{"formula": "orthorhombic TaBiK2O6", "sg": "Cmmm, no. 65", "xc": "r2SCAN", "ρ_calc [g/cm³]": 6.93, "energy relative to competing phases [meV per atom]": 46, "atomization energy per atom [eV/atom]": 4.96}
{"formula": "trigonal Al2CaSi2", "sg": "P-3m1, no. 164", "xc": "r2SCAN", "average volume per atom [Å^3/atom]": 21.1, "lab value": "volume 21.11 Å³/atom (diffraction)"}
{"formula": "Ni2Se", "sg": "Fm-3m", "xc": "PBE", "ρ_calc [g/cm³]": 7.68, "energy relative to competing phases [meV per atom]": 215, "atomization energy per atom [eV/atom]": 4.05, "DOS(EF) [per eV per atom]": 1.16}
{"formula": "CaBeVN3", "sg": "P21", "xc": "derived from the RPA on formation and cohesion (on PBEsol's orbitals)", "RPA formation energy per N atom [eV]": -2.07}
{"formula": "orthorhombic Bi2PbO4Br2", "sg": "Cmce, no. 64", "xc": "r2SCAN+rVV10", "E_form [eV/atom]": -0.95}
{"formula": "BaAg4Ga4", "sg": "I422", "xc": "r2SCAN", "E_form [eV/atom]": -0.16}
{"formula": "orthorhombic MnCsBr2Cl3", "sg": "Imma, no. 74", "xc": "r2SCAN+rVV10", "highest magnetic moment on any atom [μB]": 4.37, "net magnetization [T]": 0.00, "energy by which FM order is favored over the best competing order [meV per magnetic atom]": -36}
{"formula": "tetragonal Pt2FeMn", "sg": "P4/mmm, no. 123", "xc": "r2SCAN+rVV10", "magnetic moment [μ_B/atom]": 0.00}
{"formula": "tetragonal PdMgRb2F6", "sg": "I4/mmm, no. 139", "xc": "HSE06", "calculated band-gap energy [eV]": 3.50}
{"formula": "orthorhombic Co3NaS5", "sg": "Cmcm, no. 63", "xc": "r2SCAN", "highest magnetic moment on any atom [μB]": 0.68, "net magnetization [T]": 0.00, "magnitude of the spin polarisation of the Fermi-level density of states [%]": 0.0, "energy by which FM order is favored over the best competing order [meV per magnetic atom]": -12}
{"formula": "hexagonal CdRbP", "sg": "P63/mmc, no. 194", "xc": "HSEsol", "calculated minimum direct energy gap [eV]": 0.93, "ρ_calc [g/cm³]": 4.34, "energy relative to competing phases [meV per atom]": 16}
{"formula": "CoFeO2(OH)2", "sg": "Pm", "xc": "r2SCAN", "G [GPa]": 99, "Young's modulus (Y) [GPa]": 245}
{"formula": "cubic BiFeTa", "sg": "F-43m, no. 216", "case": "spin-paired calculation", "xc": "r2SCAN+rVV10", "G [GPa]": 74, "Young's modulus (Y) [GPa]": 195}
{"formula": "rhombohedral KI3 (potassium triiodide)", "sg": "R-3m, no. 166", "xc": "PBE", "E_form [eV/atom]": -0.76, "lab value": "KI3 (phase not stated): formation enthalpy -78.4 kcal/mol, or -0.85 eV/atom (298 K)"}
{"formula": "orthorhombic FeTaGe", "sg": "Pnma, no. 62", "xc": "r2SCAN", "highest magnetic moment on any atom [μB]": 2.51, "net magnetization [T]": 0.00, "magnitude of the spin polarisation of the Fermi-level density of states [%]": 0.0, "energy by which FM order is favored over the best competing order [meV per magnetic atom]": -43}
{"formula": "trigonal SnCuY", "sg": "P3m1, no. 156", "xc": "r2SCAN", "average volume per atom [Å^3/atom]": 21.7}
{"formula": "tetragonal Al4MoTi4", "sg": "P4/mmm, no. 123", "xc": "r2SCAN", "E_form [eV/atom]": -0.39}
{"formula": "tetragonal FeNbB", "sg": "I41/amd, no. 141", "xc": "r2SCAN", "ρ_calc [g/cm³]": 7.63, "energy relative to competing phases [meV per atom]": 65, "atomization energy per atom [eV/atom]": 6.26, "DOS(EF) [per eV per atom]": 0.34}
{"formula": "cubic dicalcium germanide", "xc": "HSE06", "calculated band-gap energy [eV]": 1.03}
{"formula": "KGeTaS5", "sg": "P-1", "xc": "r2SCAN+rVV10", "average volume per atom [Å^3/atom]": 24.1}
{"formula": "K6Na2OSe", "sg": "Fm-3m", "xc": "r2SCAN", "average volume per atom [Å^3/atom]": 42.2}
{"formula": "tetragonal CuAgLaBaO4", "sg": "P4mm, no. 99", "xc": "r2SCAN linear response, Monte Carlo", "T_N (linear response) [K]": 222}
{"formula": "Li6TeS2", "sg": "Immm", "xc": "PBE", "average volume per atom [Å^3/atom]": 17.9}
{"formula": "orthorhombic FeMn4Sb4", "sg": "Imm2, no. 44", "xc": "r2SCAN", "magnetic moment [μ_B/atom]": 1.91}
{"formula": "LiLuGe2O6", "sg": "P-31c", "xc": "r2SCAN", "magnetic moment [μ_B/atom]": 0.00}
{"formula": "FeAl3O6", "sg": "R3", "xc": "PBEsol", "ρ_calc [g/cm³]": 4.32}
{"formula": "tetragonal ordered VGa2.5Al0.5", "sg": "P4/mmm, no. 123", "xc": "r2SCAN", "average volume per atom [Å^3/atom]": 14.3}
{"formula": "tetragonal ZrRaLi2S4", "sg": "I-42m, no. 121", "xc": "r2SCAN", "average volume per atom [Å^3/atom]": 25.2}
{"formula": "monoclinic Na2NiSO4F2", "sg": "C2/m, no. 12", "case": "element: Na", "xc": "r2SCAN", "energy above hull (E_hull) of the Na-free host framework [meV per atom]": 223}
{"formula": "Na4Li6Cr5F24", "sg": "P-4", "xc": "r2SCAN+U", "average volume per atom [Å^3/atom]": 10.8}
{"formula": "trigonal AlMgLiF6", "sg": "P312, no. 149", "xc": "HSE06", "E_form [eV/atom]": -3.58}
{"formula": "orthorhombic Pd4Ce3Si4", "sg": "Immm, no. 71", "xc": "r2SCAN", "remark": "the magnetic order is undecided", "highest magnetic moment on any atom [μB]": 0.89, "net magnetization [T]": 0.00, "magnitude of the spin polarisation of the Fermi-level density of states [%]": 0.0}